First-principles data

crystal	symmetry	system	functional	result	experiment
Y3Au	Pnma	(011) surface	r²SCAN	surface energy 1.13 J/m²	-
quadruple perovskite CaCu3Ti4O12	-	-	HSE	largest atomic moment 0.74 μB; magnetisation 0.00 T; lead of parallel spins over the best other order -2 meV per magnetic atom	ordered moment = 0.796 μB (for Cu, 2 K, four-circle neutron diffraction)
AgPbF6	P-1, #2	-	r²SCAN	net magnetic moment 0.00 μB per atom	-
PrOs2	Fd-3m	-	GGA-PBEsol	volume 18.6 Å³ per atom	volume = 18.75 Å³/atom (diffraction)
Y12Co5Bi	Immm, #71	(100) surface	r²SCAN	work function 2.97 eV	-
TaMn	Pm-3m, #221	-	r²SCAN	volume 14.1 Å³ per atom	-
Sc2Ni3Ga5	Cmc2_1, #36	(001) surface, without spin polarization	r²SCAN	surface energy 1.52 J/m²	-
ScTi2N3	Immm	(103) surface	r²SCAN	work function 2.46 eV	-